DFT results

Formula	Space group	measured	Method	Remark	Result
Na3VF6	Ia-3	-	r²SCAN	-	strongest IR peak position 490 cm⁻¹; IR intensity of the strongest mode 1023 km/mol per formula unit; volume-normalized sum of all IR mode intensities 15.59 km/mol per Å³; strongest IR peak intensity normalized to the sum of all IR intensities 50 %; highest Γ-point phonon frequency without LO–TO splitting 527 cm⁻¹
Mg₃NiO₄	Pm-3m	-	r2SCAN+U+rVV10	-	strongest IR peak position 421 cm⁻¹; IR intensity of the strongest mode 2996 km/mol per formula unit; volume-normalized sum of all IR mode intensities 62.92 km/mol per Å³; strongest IR peak intensity normalized to the sum of all IR intensities 65 %; highest Γ-point phonon frequency without LO–TO splitting 541 cm⁻¹
Sr₂HfO₄	Pbam	-	r²SCAN	-	strongest IR peak position 223 cm⁻¹; IR intensity of the strongest mode 1608 km/mol per formula unit; volume-normalized sum of all IR mode intensities 51.43 km/mol per Å³; strongest IR peak intensity normalized to the sum of all IR intensities 30 %; highest Γ-point phonon frequency without LO–TO splitting 643 cm⁻¹
KHo₂CuO₄	P-3m1	-	r²SCAN	-	strongest IR peak position 273 cm⁻¹; IR intensity of the strongest mode 3021 km/mol per formula unit; volume-normalized sum of all IR mode intensities 36.46 km/mol per Å³; strongest IR peak intensity normalized to the sum of all IR intensities 67 %; highest Γ-point phonon frequency without LO–TO splitting 703 cm⁻¹
NaNiIO₆	P312	-	r2SCAN+U	-	strongest IR peak position 527 cm⁻¹; IR intensity of the strongest mode 2542 km/mol per formula unit; volume-normalized sum of all IR mode intensities 37.27 km/mol per Å³; strongest IR peak intensity normalized to the sum of all IR intensities 62 %; highest Γ-point phonon frequency without LO–TO splitting 716 cm⁻¹
Na₂ZnF₄	Pbam	-	r²SCAN	-	strongest IR peak position 252 cm⁻¹; IR intensity of the strongest mode 418 km/mol per formula unit; volume-normalized sum of all IR mode intensities 14.09 km/mol per Å³; strongest IR peak intensity normalized to the sum of all IR intensities 36 %; highest Γ-point phonon frequency without LO–TO splitting 451 cm⁻¹
marcasite FeS₂	-	highest zone-centre phonon = 455 cm⁻¹ (Raman scattering)	r²SCAN	-	strongest IR peak position 406 cm⁻¹; IR intensity of the strongest mode 504 km/mol per formula unit; volume-normalized sum of all IR mode intensities 30.35 km/mol per Å³; strongest IR peak intensity normalized to the sum of all IR intensities 41 %; highest Γ-point phonon frequency without LO–TO splitting 458 cm⁻¹
Ba₃Ir₂O₉	R-3c	-	r²SCAN	-	strongest IR peak position 688 cm⁻¹; IR intensity of the strongest mode 2360 km/mol per formula unit; volume-normalized sum of all IR mode intensities 40.32 km/mol per Å³; strongest IR peak intensity normalized to the sum of all IR intensities 29 %; highest Γ-point phonon frequency without LO–TO splitting 754 cm⁻¹
BaSrMg₂Zn₂P₄	P-3m1	-	r2SCAN+rVV10	with a line 85% as strong at 336 cm⁻¹	strongest IR peak position 220 cm⁻¹